Calculated properties

vacancy-ordered double perovskite cesium hexabromostannate(IV) by PBE+D3 -> lattice constant a 10.901 Å; vs measured: a = 10.79 Å (J1_1 (K2PtCl6 type), diffraction)
β-Bi₂Mo₂O₉ by B3LYP -> lattice constant a 12.126 Å, lattice constant b 11.031 Å, lattice constant c 17.246 Å, cell angle β 134.66 degrees
Tl₄Nb₂S₁₁ (P1̄) by B3LYP -> lattice constant a 8.469 Å, lattice constant b 9.611 Å, lattice constant c 13.819 Å, cell angle α 71.86 degrees, cell angle β 88.40 degrees, cell angle γ 84.03 degrees
Cs₂AgVS₄ (Fddd) by DFT (PBEsol) -> lattice constant a 5.721 Å, lattice constant b 13.948 Å, lattice constant c 23.972 Å; vs measured: a = 5.846, b = 13.943, c = 24.241 Å (diffraction, on the paper's own axes)